{"compound": "ordered Hg0.5Zn0.5In2Se4", "space_group": "#216", "method": "HSE", "calculated band gap E_g [eV]": 0.7}
{"compound": "B1 Ba1 Be1 Li1 O4", "space_group": "#159", "method": "r²SCAN", "net magnetization [μ_B/atom]": 0.0}
{"compound": "In4Se3S3", "space_group": "I-4m2", "method": "HSE", "calculated smallest direct gap [eV]": 1.64}
{"compound": "TaRu3", "space_group": "Pm-3m", "system": "(111) surface", "method": "r²SCAN", "γ_surf [J m⁻²]": 2.5}
{"compound": "Al1 Fe2", "space_group": "#164", "system": "(01-11)-oriented surface", "method": "RPBE", "RPBE adsorption energy of O [eV]": -0.65}
{"compound": "O13 Ti4 W1 Zr1", "space_group": "#12", "method": "r2SCAN+rVV10", "ΔH_f [eV per atom]": -3.2}
{"compound": "Cu1 Nb1 O3", "space_group": "#12", "system": "(110)-oriented surface", "method": "band alignment (HSE06, as a correction to r2SCAN+rVV10)", "minimum band offset relative to InP (HSE06) [eV]": -0.69, "HSE06 valence band offset (hole barrier) from InP at the most stable surface [eV]": 1.52, "HSE06 CBO vs. InP at the lowest-energy facet [eV]": -0.69}
{"compound": "molybdenum(IV) telluride (MoTe2)", "space_group": "#190", "method": "r2SCAN+D4", "volume [Å3/atom]": 27, "measured": "MoTe2 (P63/mmc): volume = 24.96 Å³/atom (diffraction)"}
{"compound": "Al7 Ga8 Mg7 Mn1 O32 Sc1", "space_group": "#1", "method": "r²SCAN", "ΔH_f [eV per atom]": -2.8}
{"compound": "Cr1 O8 Sr2 W1", "space_group": "#82", "method": "r²SCAN", "volume [Å3/atom]": 14}
{"compound": "ordered HgSn0.5Si0.5P2", "space_group": "#82", "method": "r²SCAN", "bulk modulus K [GPa]": 74}
{"compound": "Co6 Fe1 Ge3", "space_group": "#11", "system": "(10-2)-oriented surface", "method": "r²SCAN", "work function [eV]": 4.6}